Simulation summary

[HSE06] Zr5WZn2 in I4/mmm, -1% biaxial strain in the (110) plane: theoretical VBM–CBM gap = 0.0 eV
[HSE06] Ba3SrMg2Si4O14 in Cm, No. 8, +2% uniaxial strain along [010]: theoretical VBM–CBM gap = 6.2 eV
[r²SCAN] CaAgBi in P63mc, No. 186 (remark: doubtful: the gap is so narrow that the bands may be crossed or inverted): theoretical VBM–CBM gap = 0.1 eV
[r²SCAN] NaMnVF6 in P312, No. 149: theoretical VBM–CBM gap = 1.0 eV
[HSE03] Ta5Rh in Cmmm, +2% uniaxial strain along [100]: theoretical VBM–CBM gap = 0.0 eV
[vdW-DF-cx] KCd2Mg2As3 in R-3m: theoretical VBM–CBM gap = 0.0 eV
[PBEsol+D3] In2S3 in Cc, -1.5% uniaxial strain along [010]: theoretical VBM–CBM gap = 1.7 eV; vs lab value: unstrained In2S3 (beta, tetragonal, I41/amd): band gap 2.0 eV (single crystal, optical absorption)
[LAK] LiNaTa2Se6 in Amm2, No. 38: theoretical VBM–CBM gap = 1.3 eV